First-principles data

La2 Ni1 O2 in #139 by PBEsol => mean atomic volume 19 Å³ per atom
In1 Lu1 N2 in #141 by MVS => directionally averaged hole effective mass (harmonic mean) 0.475 m_0
Pt1 Rh1 Ta1 in #194 by HSE06 => electronic DOS in a window of about ±0.2 eV centered on the Fermi energy 0.411 states/eV per atom, Voigt–Reuss–Hill shear modulus 69.76 GPa, VRH Young's modulus 192.9 GPa, elastic stiffness coefficient c11 423.2 GPa, elastic stiffness coefficient c12 293.8 GPa, elastic stiffness coefficient c13 136.6 GPa
AlB2 in P6/mmm by r²SCAN+D3(BJ) => electronic DOS in a window of about ±0.2 eV centered on the Fermi energy 0.113 states/eV per atom
RbKAuAs in P21/m by LDA => calculated bandgap energy 0.8 eV
Co1 I6 Na2 Sn1 in #146 by PBEsol+SOC => magnetic moment 0.2 μB/atom
As1 O8 P1 Tl6 in #143 by r2SCAN => directionally averaged hole effective mass (harmonic mean) 1.310 m_0, maximum zone-centre phonon frequency ω_max of the modelled cell 998.4 cm-1, Tl3PO4–Tl3AsO4 mixing energy (P63 endmembers as reference) 0.125 meV per atom
Mo1 Ti8 in #139 by PBEsol (remark: without LO-TO splitting) => highest Γ-point phonon frequency 242 cm-1
Ag1 O4 V1 Zn1 in #82, under biaxial strain of +0.8% in the (100) plane by r2SCAN => mean atomic volume 15 Å³ per atom
β-Sn in I41/amd, -3.6% uniaxial strain along [100] by TPSS => mean atomic volume 28 Å³ per atom [lab value: unstrained Sn (I41/amd): volume = 27.05 Å³/atom (diffraction)]
NaLiS in P4/nmm by PBEsol => E_f -1.2 eV atom⁻¹
Be7 Cd1 S5 Se3 in #156, under biaxial strain of +0.5% in the (0001) plane by SevenNet-0 (machine-learned potential) => mean atomic volume 17 Å³ per atom